Calculated properties

Crystal  Space group  Theory  Remark  Result  observed
ZnIn$_{3}$Al$_{6}$  P1  MACE-MPA-0 (machine-learned potential)  -  shear modulus (Hill average) 8.76 GPa; Young's modulus (Hill average) 24.75 GPa; highest zone-centre vibration of the computed cell 288.1 cm⁻¹; Poisson's ratio (Hill average) 0.413; longitudinal speed of sound in a polycrystal 3.562 km/s; transverse speed of sound in a polycrystal 1.371 km/s  -
Co$_{3}$NiO$_{6}$  R3  SevenNet-l3i5 (machine-learned potential)  -  shear modulus (Hill average) 50.15 GPa; Young's modulus (Hill average) 135.8 GPa; highest zone-centre vibration of the computed cell 562.6 cm⁻¹; energy of mixing from Ni2O3 and Co2O3 in the R-3c structure -48.15 meV/atom; Poisson's ratio (Hill average) 0.354; longitudinal speed of sound in a polycrystal 6.070 km/s  -
Y$_{7}$ScIn$_{4}$N$_{12}$  I4/mmm  MACE-MPA-0+D3(BJ) (machine-learned potential)  -  shear modulus (Hill average) 106.0 GPa; Young's modulus (Hill average) 259.9 GPa; highest zone-centre vibration of the computed cell 534.6 cm⁻¹; energy of mixing from Sc2InN3 and Y2InN3 in the P4/mmm structure 13.72 meV/atom; Poisson's ratio (Hill average) 0.226; longitudinal speed of sound in a polycrystal 6.769 km/s  -
Cd2ZnHgTe4  Cm  Stillinger-Weber (force field)  -  shear modulus (Hill average) 18.64 GPa; Young's modulus (Hill average) 49.15 GPa; highest zone-centre vibration of the computed cell 255.6 cm⁻¹; energy of mixing from CdHgTe2 and CdZnTe2 in the Cm structure 3.212 meV/atom; Poisson's ratio (Hill average) 0.318; longitudinal speed of sound in a polycrystal 3.304 km/s  -
ordered CdS$_{0.6}$Te$_{0.4}$  I$\bar{4}$m2  Stillinger-Weber (force field)  -  shear modulus (Hill average) 28.06 GPa; Young's modulus (Hill average) 71.16 GPa; elastic constant C11 84.43 GPa; elastic constant C12 27.95 GPa; elastic constant C13 37.76 GPa; elastic constant C33 85.52 GPa  -
Ti$_{3}$C$_{2}$N  Immm  PET-OMAD-S (machine-learned potential)  -  shear modulus (Hill average) 171.3 GPa; Young's modulus (Hill average) 421.0 GPa; highest zone-centre vibration of the computed cell 680.8 cm⁻¹; energy of mixing from TiN and TiC in the Fm-3m structure -49.73 meV/atom; Poisson's ratio (Hill average) 0.229; longitudinal speed of sound in a polycrystal 9.681 km/s  -
TaNb$_{2}$V$_{3}$N$_{6}$  P$\bar{6}$  PET-OMat-S (machine-learned potential)  -  shear modulus (Hill average) 152.9 GPa; Young's modulus (Hill average) 391.4 GPa; elastic constant C11 470.7 GPa; elastic constant C12 228.0 GPa; elastic constant C13 168.7 GPa; elastic constant C33 604.1 GPa  -
AlGa2As3  Cm  DFT-PBEsol  -  shear modulus (Hill average) 41.83 GPa; Young's modulus (Hill average) 104.7 GPa  -
VSiC$_{2}$  P3m1  SevenNet-0 (machine-learned potential)  -  shear modulus (Hill average) 53.42 GPa; Young's modulus (Hill average) 146.7 GPa; elastic constant C11 273.1 GPa; elastic constant C12 144.6 GPa; elastic constant C13 152.4 GPa; elastic constant C33 298.3 GPa  -
PtNiCu$_{2}$  Pmm2  MACE-MPA-0 (machine-learned potential)  -  shear modulus (Hill average) 62.90 GPa; Young's modulus (Hill average) 167.8 GPa; Poisson's ratio (Hill average) 0.334; longitudinal speed of sound in a polycrystal 4.507 km/s; transverse speed of sound in a polycrystal 2.251 km/s; elastic Debye temperature 321.9 K  -
ordered Na$_{0.75}$Li$_{0.25}$H$_{2}$OCl  C2/m  DFT-PBE  -  shear modulus (Hill average) 11.17 GPa; Young's modulus (Hill average) 28.42 GPa; highest zone-centre vibration of the computed cell 3411 cm⁻¹; energy of mixing from LiH2OCl and NaH2OCl in the Cmcm structure 2.760 meV/atom; Poisson's ratio (Hill average) 0.272; longitudinal speed of sound in a polycrystal 4.528 km/s  -
mercury telluride  F$\bar{4}$3m  PET-MAD-S 1.6 (machine-learned potential)  -  shear modulus (Hill average) 8.85 GPa; Young's modulus (Hill average) 24.62 GPa; elastic constant C11 43.15 GPa; elastic constant C12 35.26 GPa; elastic constant C44 15.06 GPa; Poisson's ratio (Hill average) 0.392  shear modulus 14.7 GPa, Young's modulus 39.4 GPa (290 K, Hill average from single-crystal stiffnesses), C11 53.86 GPa (single crystal, 290 K, ultrasonic), C12 38.1 GPa (zincblende, 290 K), C44 20.4 GPa (single crystal, 290 K), Poisson's ratio 0.344 (isotropic average of measured elastic constants)
TaW$_{3}$Ag  Cm  EAM (force field)  -  shear modulus (Hill average) 96.68 GPa; Young's modulus (Hill average) 253.7 GPa; Poisson's ratio (Hill average) 0.312; longitudinal speed of sound in a polycrystal 4.634 km/s; transverse speed of sound in a polycrystal 2.423 km/s; elastic Debye temperature 314.2 K  -
ordered Ba$_{0.5}$Sr$_{0.5}$Hf$_{0.5}$Ti$_{0.5}$O$_{3}$  Pmm2  DFT (r2SCAN)  -  shear modulus (Hill average) 96.80 GPa; Young's modulus (Hill average) 240.5 GPa; highest zone-centre vibration of the computed cell 793.5 cm⁻¹; Poisson's ratio (Hill average) 0.242; longitudinal speed of sound in a polycrystal 6.481 km/s; transverse speed of sound in a polycrystal 3.781 km/s  -
PdPtSe$_{2}$S$_{2}$  P$\bar{1}$  MACE-MPA-0 (machine-learned potential)  doubtful: it relaxed to a cell whose proportions differ from the given one's by over 8%  shear modulus (Hill average) 15.96 GPa; Young's modulus (Hill average) 39.51 GPa; highest zone-centre vibration of the computed cell 342.8 cm⁻¹; energy of mixing from PdSeS and PtSeS in the P21/c structure -2.625 meV/atom; Poisson's ratio (Hill average) 0.238; longitudinal speed of sound in a polycrystal 2.810 km/s  -
Hf$_{3}$S$_{5}$Se  R3  PET-OMat-S+D3(BJ) (machine-learned potential)  -  shear modulus (Hill average) 25.71 GPa; Young's modulus (Hill average) 62.88 GPa; elastic constant C11 138.5 GPa; elastic constant C12 32.72 GPa; elastic constant C13 7.61 GPa; elastic constant C33 38.81 GPa  -